Computed values

Crystal	Symmetry	System	Theory	Remark	Valence band maximum below the vacuum level [eV]	experiment
gallium monophosphide(001)	P4<sub>2</sub>/mnm	slab thickness = 7.7 Å	PBEsol	-	5.53	GaP (F-43m): ionisation energy = 6.05 eV
AuCoF<sub>6</sub>	-	two-dimensional (2D) nanosheet	r2SCAN	-	8.72	-
Sr2AlGeP	P21/m	(010) surface, 4.2 Å film	r2SCAN	-	2.51	-
Al<sub>4</sub>PAs<sub>3</sub>(11-20)	P3m1	slab thickness = 6.0 Å	HSE06	-	6.00	-
AsSeCl	C2/m	two-dimensional (2D) nanosheet, 2L	r2SCAN	-	6.13	-
hexagonal boron nitride	-	two-dimensional (2D) nanosheet, 3L	r2SCAN	-	6.08	-
CaMg<sub>5</sub>As<sub>4</sub>(11-20)	P-3m1	slab thickness = 8.6 Å	HISS	-	4.86	-
gallium orthotantalate(010)	Pbcn	slab thickness = 5.8 Å	r2SCAN	-	7.85	-
SrLaAgSe<sub>3</sub>(001)	P2<sub>1</sub>/m	slab thickness = 9.7 Å	r2SCAN	-	4.99	-
strontium orthogermanate(100)	P2<sub>1</sub>/m	slab thickness = 10.8 Å	AM05	-	5.21	-
trimagnesium dinitride(11-20)	R-3c	slab thickness = 10.8 Å	PBEsol+D3(BJ)	-	3.01	-
SrCaGe(100)	P4/nmm	slab thickness = 17.1 Å	PBEsol	-	2.87	-
antimony(III) selenide(010)	P2<sub>1</sub>/m	slab thickness = 8.0 Å	HISS	-	5.74	Sb2Se3 (orthorhombic, Pbnm setting, Pnma): ionisation energy = 5.13 eV ((100) face, XPS valence band edge and secondary electron cut-off)
Y2CF2	P-3m1	(11-20) surface, 5.4 Å film	HSE06	-	3.13	-
Fr2Zn2Te3	C2/m	(010) surface, 8.9 Å film	mBEEF	doubtful: the cells may differ in a second way, such as a distortion that only some of them made, so their differences needn't come from the stated change	4.73	-
LiMnF<sub>4</sub>(010)	P2<sub>1</sub>/c	slab thickness = 9.3 Å	HSEsol	-	9.13	-